Calculated properties

perovskite BiInO3 [Pna21, no. 33], biaxial ε_∥ = -1.2%, (001) plane by DFT-r2SCAN => average volume per atom 14 Å³/atom; vs experimental value: unstrained BiInO3 (Pna21): volume = 13.99 Å³/atom (diffraction)
In2SbAsS6 [Pmn21, no. 31] by DFT-PBEsol => average volume per atom 23 Å³/atom
CdGaAsS [R3m, no. 160] by DFT-PBEsol => lowest q = 0 optical phonon frequency ν_opt (minus sign if imaginary) 49.72 cm^-1, Tr(κ_L)/3 at 300 K 13.30 W m⁻¹ K⁻¹, lattice thermal conductivity perpendicular to the c axis at 300 K 14.03 W m⁻¹ K⁻¹, mean phonon thermal conductivity κ_ph at 300 K, excluding phonon-isotope scattering 13.70 W m⁻¹ K⁻¹
TlScF6 [R-3, no. 148] by DFT-r2SCAN (remark: doubtful: two programs disagree under PBEsol) => a 5.368 Å, cell length c 14.72 Å